## MnAcTeO6 (P-31c, #163)
r2SCAN results
magnetic moment: 0.44 Bohr magnetons per atom

## AgBr3 (R-3m, #166)
MS0 results
average volume per atom: 31.9 Å^3/atom

## Sn2AgSe3 (Immm, #71), -1% biaxial strain in the (001) plane
r2SCAN results
average volume per atom: 24.2 Å^3/atom

## TaNbPd6 (P-6m2)
PET-MAD-S 1.6 (machine-learned potential) results
average volume per atom: 15.3 Å^3/atom

## GaCr (Pm-3m, #221), -0.8% uniaxial strain along [111]
MACE-MPA-0 (machine-learned potential) results
average volume per atom: 14.4 Å^3/atom
experiment: unstrained GaCr (R-3m): volume = 13.78 Å³/atom (diffraction)

## AlCr2ScO6 (R3, #146), -0.8% uniaxial strain along [0001]
HSE06 results
calculated electronic band gap: 4.47 eV

## AlRu2Nb (P4/mmm, #123), P4/mmm order with 67% unlike pairs
r2SCAN results
average DOS within approximately ±0.4 eV of the Fermi level: 0.178 states/eV per atom
energy difference ΔE with respect to the Fm-3m ordered configuration: 77.37 meV atom⁻¹

## Tl3K3H4F2 (C2, #5), on the lattice of Cs3K3H4F2
HSE12s results
conduction-band effective mass: 0.64 m₀

## HfZrSi (I4/mmm, #139)
BLYP results
remark: doubtful: it includes the strain energy of another functional's geometry
enthalpy of formation: -0.49 eV atom⁻¹

## In3Rh (P42/mnm, #136), +1.5% biaxial strain in the (110) plane
PBEsol results
calculated electronic band gap: 0.00 eV

## Na2SeS (P63mc, #186), -1.6% biaxial strain in the (10-10) plane
r2SCAN results
calculated minimum vertical band gap: 1.155 eV

## Ni4CoSr (P-6m2, #187)
r2SCAN results
calculated electronic band gap: 0.00 eV

## Pd5MnCo6Fe4 (P-1, #2)
HSE06 results
calculated electronic band gap: 0.00 eV

## NpN2 (Fm-3m, #225)
HSE06 results
remark: doubtful
polycrystalline shear modulus in the Voigt-Reuss-Hill approximation: 54.21 GPa
Young's modulus E in the Hill approximation: 147.5 GPa
elastic stiffness constant C11: 391.7 GPa
elastic stiffness constant C12: 67.88 GPa
elastic stiffness constant C44: 20.42 GPa
ν_H: 0.360

## AgPdZrMg (F-43m, #216)
PBEsol results
K_0: 119 GPa

## Fe2Mn3Pt (P-3m1), -3.6% biaxial strain in the (0001) plane, other dimensions held
PET-OMat-S (machine-learned potential) results
strain energy per atom: 53.18 meV atom⁻¹
mean in-plane normal stress in the tension-positive convention: -19.44 GPa

## Ag8Ni (I4/mmm, #139), +6.75% shear strain between [001] and [100]
r2SCAN results
mean nearest-neighbour distance: 2.754 Å
shortest bond length from Ni to its first coordination sphere: 2.742 Å
longest Ni bond length in the first coordination shell: 2.878 Å

## PtEuAs2 (Cmcm, #63)
PBEsol results
average volume per atom: 20.7 Å^3/atom

## GaAlLi2K4P4 (I222, #23), -0.75% biaxial strain in the (001) plane
r2SCAN results
calculated electronic band gap: 2.06 eV

## ZrHfS2Te2, two-dimensional structure, +0.5% uniaxial strain in its plane, at right angles to a shortest lattice vector
PBEsol results
work function: 5.08 eV

## AlCa2LiSe4 (I-4, #82)
rSCAN results
reciprocal of the direction-averaged inverse hole effective mass: 2.012 m₀

## InGa2BP4 (Imm2)
HSE06 results
energy difference ΔE with respect to the Amm2 ordered configuration: -24.05 meV atom⁻¹

## Mg2Si (Fm-3m, #225)
HSE06 results
calculated electronic band gap: 0.64 eV
experiment: band gap = 0.77 eV (extrapolated to 0 K)

## Co2VHf3Ge3 (Amm2, #38)
r2SCAN results
calculated density: 11.04 g/cm3
mean nearest-neighbour distance: 2.533 Å
unit-cell parameter a: 3.678 Å
lattice constant b: 11.23 Å
c-axis lattice parameter: 6.721 Å
⟨d_NN⟩ (V site, 12-fold coordination): 2.804 Å

## Mn5Pt (Cmmm), +3.38% shear strain between [001] and [100]
mTASK results
average DOS within approximately ±0.4 eV of the Fermi level: 0.504 states/eV per atom
max. atomic spin moment m_s: 3.956 μ_B

## SnBaS3 (Cmcm, #63)
r2SCAN results
average volume per atom: 24.8 Å^3/atom

## HfSiO4 (I41/amd, #141), -0.75% uniaxial strain along [110]
r2SCAN results
unit-cell parameter a: 6.546 Å
c-axis lattice parameter: 5.971 Å
calculated density: 7.024 g/cm3
mean nearest-neighbour distance: 1.703 Å
shortest bond length from Hf to its first coordination sphere: 2.101 Å
longest Hf bond length in the first coordination shell: 2.260 Å
experiment: unstrained HfSiO4 (hafnon, zircon type, I41/amd): a = 6.58, c = 5.98 Å (X-ray diffraction); unstrained HfSiO4 (zircon type (hafnon), I41/amd): density = 6.97 g/cm³ (synthetic)

## Pt2HfS6 (C2/m, #12)
MACE-MPA-0+D3(BJ) (machine-learned potential) results
K_0: 50 GPa

## Nb2Co4AlGa (I-4m2)
PET-OMat-S (machine-learned potential) results
K_0: 184 GPa

## EuCo4P3 (P4/mmm)
HSE06 results
magnetic moment: 0.86 Bohr magnetons per atom

## Sn6CoMn5 (Immm, #71)
HSE06 results
remark: doubtful
average volume per atom: 21.7 Å^3/atom

## zinc blende SiGe, +2% uniaxial strain along [001], other dimensions held
LDA results
calculated electronic band gap: 0.37 eV
experiment: Si0.5Ge0.5 (alloy, amorphous): optical gap = 1.43 eV (film, hydrogenated a-Si,Ge:H, about 50 at.% Ge, magnetron sputtered, Tauc plot)